Computed values

We ran GGA-PBEsol on hexagonal HfN (P-62m) (biaxially strained by -1.5% in the (0001) plane) (remark: doubtful: the average over energy may be far from the value at the Fermi level itself, and can even change the other way) and found that its DOS within ~0.2 eV of EF is 0.554 states/eV per atom.

When orthorhombic Ge3Se2S (Amm2) (biaxially strained by +1.6% in the (001) plane) is calculated with r2SCAN+rVV10, the unit cell dimension a is 3.779 Å, the lattice constant b is 9.163 Å, the cell parameter along the c axis is 8.150 Å, the calculated density is 4.800 g/cm³, the average nearest-neighbor distance is 2.509 Å and the shortest bond length from Se to its first coordination sphere is 2.519 Å.

When tetragonal Pt4FeZn3 (I4/mmm) is calculated with SevenNet-l3i5 (machine-learned potential), the average volume per atom is 14.5 Å³ per atom.

We ran GGA-PBEsol on rock-salt ZrS (Fm-3m) and found that its average volume per atom is 17.3 Å³ per atom. Experimentally, ZrS (P4/nmm) has a volume of 19.88 Å³/atom (diffraction).

When rhombohedral Mn2Cl2BrI (R3m) (+1% axial strain along [0001] at fixed cross-section) is calculated with r2SCAN+rVV10, the average nearest-neighbor distance is 2.641 Å, the shortest bond length from I to its first coordination sphere is 2.853 Å and the maximum distance from I to its first-shell neighbors is 2.853 Å.

When rhombohedral KNaSrCaI6 (R3) (+2% uniaxial strain parallel to [11-20]) is calculated with GGA-PBEsol, the average volume per atom is 42.6 Å³ per atom.

We ran HSE on cubic BaMoSe3 (Pm-3m) and found that its average volume per atom is 25.1 Å³ per atom.

We ran rVV10 on triclinic C22H24S4 (P-1) (remark: doubtful: the cell isn't fully relaxed; without LO-TO splitting) and found that its highest Γ-point phonon frequency is 3128 1/cm.